First-principles data

crystal	symmetry	case	experiment	functional	volume [Å³/atom]
YLuNb2O8	P-1	2 + 2 superlattice	-	r2SCAN meta-GGA	12.1
monoclinic CaCuLaSe<sub>3</sub>	P2<sub>1</sub>/m	-	-	r2SCAN meta-GGA	26.1
W3Pb	Pm-3n	-	-	PET-OMAD-S (machine-learned potential)	17.1
Au3GaTe2Se2	Cm	2 + 2 superlattice	-	r2SCAN meta-GGA	27.3
Pt2NiGa	I4/mmm	-	-	SevenNet-l3i5 (machine-learned potential)	14.3
orthorhombic AgBi	Pmma	-	-	DFT (PBEsol)	23.9
monoclinic ordered Sn<sub>0.5</sub>Ge<sub>0.5</sub>S<sub>0.25</sub>Se<sub>0.75</sub>	Pm	superlattice with 2/2 periodicity	-	r²SCAN+rVV10	24.9
tetragonal CoNiRh<sub>6</sub>	P4/mmm	superlattice with 1/1 periodicity	-	MACE-MPA-0 (machine-learned potential)	13.6
orthorhombic ordered GeAs<sub>0.5</sub>P<sub>0.5</sub>	Amm2	superlattice with 3/3 periodicity	-	r2SCAN meta-GGA	19.1
Ag2In2SeSTe2	R3m	1 + 1 superlattice	-	DFT (PBEsol)	29.5
cubic F<sub>2</sub>Sr	-	-	volume 16.26 Å³/atom (diffraction)	PET-MAD-S 1.6 (machine-learned potential)	16.2
monoclinic ordered Hf<sub>0.5</sub>Zr<sub>0.5</sub>S<sub>1.75</sub>Te<sub>0.25</sub>	Cm	-	-	r²SCAN+D3(BJ)	23.7
tetragonal AlTa<sub>4</sub>TiW<sub>2</sub>	P4/mmm	superlattice with 2/2 periodicity	-	r2SCAN meta-GGA	17.0
ZrNbMo2SiGe	P21	2 + 2 superlattice	-	HSE06 hybrid DFT	16.3
tetragonal Co<sub>2</sub>InS<sub>2</sub>	I4/mmm	-	-	SevenNet-0 (machine-learned potential)	17.9
Nb2V2PdIn	Cmmm	1 + 1 superlattice	-	PET-OMAD-S (machine-learned potential)	16.0
monoclinic ordered Mo<sub>0.75</sub>W<sub>0.25</sub>TeSe	Pm	-	-	rev-vdW-DF2	23.2
pyrite PdSe<sub>2</sub>	-	-	PdSe2 (Pbca): volume 21.20 Å³/atom (diffraction)	PET-OMAD-S (machine-learned potential)	19.4
rhombohedral CoFeGeRu	R-3m	superlattice with 2/2 periodicity	-	DFT (PBEsol)	12.2
inverse perovskite InNSc<sub>3</sub>	-	-	volume 17.60 Å³/atom (diffraction)	DFT (PBEsol)	17.3
trigonal AgHf<sub>4</sub>HgN<sub>2</sub>	P-3m1	superlattice with 2/2 periodicity	-	OFR2	16.0
tetragonal ordered MgS<sub>0.5</sub>Se<sub>0.25</sub>Te<sub>0.25</sub>	P-4m2	-	-	MS0	26.1
V2CoIrNi2Si6	Pc	2 + 2 superlattice	-	HSE06 hybrid DFT	13.5
V2Ru2CoNiPt2	Pmmm	2 + 2 superlattice	-	DFT (PBEsol)	12.7